First-principles data

Q: What does HSE06@PBE give for the (100) surface of tetragonal ZrOS (space group P4/nmm) (9.0 Å film)?
A: The IP is 6.48 eV.

Task: estimate the GGA-PBE result for a Zn-for-Fe substitution (Zn_{Fe}) in trigonal NiFe2 (space group P-3m1) (1/18 substitution).
Answer: a 4.042 angstrom, length of lattice vector c 2.476 angstrom, mean dopant-site bond length (CN = 8) 2.500 angstrom and ΔV_atom/V_atom 0.497 %

Q: What does PET-OMat-S (machine-learned potential) give for a cubic Ru2NbTi(110) slab (space group Fm-3m) (8.7 Å thick film)?
A: The surface energy σ is 2.07 J m-2.

Q: What does r²SCAN give for a perovskite calcium ruthenium trioxide(100) slab (8.3 Å thick film)?
A: The work function is 4.36 eV.

Q: What does AM05 give for a fluorite-type Sn2Pt(111) slab (7.4 Å thick film) (remark: doubtful: it includes the strain energy of another functional's geometry)?
A: The surface energy σ is 0.58 J m-2.

Q: What does PET-OMAD-S (machine-learned potential) give for rhombohedral TlNa4Cl4Br (space group R-3m)?
A: The lowest optical-branch frequency at the BZ center (negative for an imaginary mode) is 32.02 1/cm.

Task: estimate the DFT-LDA result for a free-standing 2D crystal of rhombohedral Sb2SeTe2 (space group R3m) (layer count 1) (remark: doubtful).
Answer: IP 5.65 eV

Q: What does Stillinger-Weber (force field) give for tetragonal ZnHg2SeTe2 (space group I-4m2)?
A: The atomic volume is 30.0 Å³ per atom.

Q: What does revPBE give for hexagonal W3NbS8 (space group P-6m2)?
A: The density of states within about 0.4 eV of the Fermi energy is 0.186 states/eV per atom.

Task: estimate the GGA-PBE result for Ba5Ta2Nb2O15 (space group P-3m1).
Answer: harmonic average of the effective mass of holes over crystal directions 1.458 m0

Task: estimate the GGA-PBEsol result for a W-for-Mn substitution (W_{Mn}) in tetragonal AlFe2Mn (space group I4/mmm) (1/8 substitution).
Answer: energy of substitution -0.35 eV

Task: estimate the HSE06@PBE result for an orthorhombic GeSi2(010) slab (space group Imm2) (slab thickness 5.9 Å, H-passivated).
Answer: calculated band-gap energy 2.17 eV

Task: estimate the PET-OMat-S (machine-learned potential) result for monoclinic VTiW2S5Te3 (space group Cm) (remark: doubtful: it includes the strain energy of another functional's geometry).
Answer: mixing energy relative to W2V2S5Te3 and W2Ti2S5Te3 in the Cm structure 7.080 meV/atom

Task: estimate the GGA-PBE result for Bi substituting for Mo (site 3 of 3) in WMo3S6Se2 (space group Cm) (1 in 6) (remark: doubtful: it includes the strain energy of another functional's geometry).
Answer: energy of substitution 6.54 eV

Task: estimate the revPBE result for a Bi-for-Sn substitution (Bi_{Sn}) (site 2 of 2) in orthorhombic ordered Sn0.75Ge0.25O2 (space group Immm) (1/6 substitution) (remark: doubtful: it includes the strain energy of another functional's geometry).
Answer: energy of substitution 2.65 eV

Q: What does DFT-LDA give for a sheet of AgSO3F (space group C2/m) (1 layer)?
A: The IP is 7.06 eV.

Q: What does r²SCAN give for a (110)-cut slab of magnesium telluride (around 12 angstroms thick, outermost tellurium swapped out for selenium)?
A: The IP is 4.69 eV.

Q: What does r²SCAN give for a Bi-for-Te substitution (Bi_{Te}) (site 3 of 3) in trigonal MoTaSTe3 (space group P3m1) (dopant: Bi, 16.7%) (remark: doubtful: the average over energy may be far from the value at the Fermi level itself, and can even change the other way)?
A: The density of states within about 0.4 eV of the Fermi energy is 0.585 states/eV per atom.

Task: estimate the rev-vdW-DF2 result for a Br-for-Se substitution (Br_{Se}) (site 5 of 5) in monoclinic ordered GeS0.125Se0.875 (space group Pm) (dopant: Br, 14.3%).
Answer: a 4.259 angstrom, unit-cell parameter b 7.716 angstrom, length of lattice vector c 11.18 angstrom, mean dopant-site bond length (CN = 3) 2.926 angstrom and ΔV_atom/V_atom -1.380 %

Q: What does GGA-PBE give for CsCl-type iron rhodium?
A: The ΔH_f is -0.06 eV atom⁻¹.

Experiment gives Fe2As (P4/nmm) a volume of 13.10 Å³/atom (diffraction).
Task: estimate the GGA-PBE result for tetragonal diiron arsenide (space group P4/nmm).
Answer: atomic volume 13.0 Å³ per atom

Q: What does GGA-PBE give for neutral antisite S on the Ge sublattice (S_{Ge}) in a sheet of germanium monosulfide (32-atom host supercell) (remark: doubtful)?
A: The electron affinity χ is 3.53 eV.

Q: What does LAK give for a neutral native N interstitial (N_{i}) in trigonal AlIn5N6 (space group P3m1) (36 atoms per supercell, pure elements as reference) (remark: doubtful: it includes the strain energy of another functional's geometry)?
A: The formation enthalpy is 1.80 eV.

Task: estimate the SCAN result for a CuPt-ordered InP0.5As0.5(11-20) slab (8.5 Å thick film).
Answer: electron affinity χ 3.97 eV